Formula & Space group & System & experiment & Method & Remark & Calculated widest gap in the density of states around E$_{F}$ [eV] & Calculated highest occupied to lowest unoccupied eigenvalue gap [eV] \\
\hline
ordered PbZr$_{0.6}$Ti$_{0.4}$O$_{3}$ & #8 & Bi at the Pb position (BiPb) (site 3 of 5), substituted fraction x = 1/5 & - & PW91 & - & 2.138 & 0.000 \\
AlScGaN$_{3}$ & #107 & Zn at the Ga position (ZnGa), substituted fraction x = 1/5 & - & mBJ & - & 1.808 & 0.000 \\
WSSe & - & neutral S antisite on the Se site (SSe) in a sheet, 36-site supercell & - & DFT (PBE) & - & 1.872 & 1.872 \\
NaLiO & P63/mmc & neutral O interstitial, 24-atom cell & - & HSE06@PBE & - & 4.954 & 4.954 \\
MgZn$_{2}$O$_{3}$ & #25 & - & MgZn2O3 (alloy, P63mc): band gap = 3.99 eV (film, optical transmission) & PBEsol+U+D3(BJ) & - & 1.710 & 1.710 \\
Al3PAs2 & I-4m2 & neutral As-on-Al antisite (next to 4 As), 54-atom cell & - & HSE06@PBE & - & 0.576 & 0.444 \\
rhombohedral aluminum carbide & #166 & neutral C antisite on the Al site (CAl) (4-fold site), biaxial ε$_{∥}$ = -1.5% on (0001), 28 atoms/cell & undoped Al4C3 (R-3m): band gap = 3.0 eV (approximate value) & BLYP & doubtful: the moment doesn't fit the electron count, so bands are partly filled on this k-mesh & 0.925 & 0.000 \\
ordered Ga$_{0.6}$Al$_{0.4}$As$_{0.2}$Sb$_{0.8}$ & #44 & - & - & HSE06 hybrid DFT & - & 1.081 & 1.081 \\